As measured, Sn2P2O7 (P-1) has a volume of 15.19 Å³/atom (293 K, diffraction). According to DFT-PBEsol, alpha-Sn2P2O7 has a volume of 15.1 Å³/atom. According to DFT-PBEsol, Sb2Ga2PAs3 (R3m) has a density of 5.050 g/cm³, a mean distance to the nearest neighbour of 2.519 Å, a lattice constant a of 3.951 Å, a lattice constant c of 46.60 Å and a mean distance from the Sb site to its 4 nearest neighbours of 2.785 Å. At the rev-vdW-DF2 level, SnBr2 (Pnma) ((001) biaxial strain, ε = -1.2%) shows an energy relative to the unstrained cell of 0.813 meV/atom and a mean in-plane stress, positive in tension of -0.291 GPa. Measurements on HgS (P3221) find a bulk modulus of 19.4 GPa (powder, high-pressure X-ray diffraction to 20 GPa). According to WC, β-HgS has a bulk modulus of 60 GPa.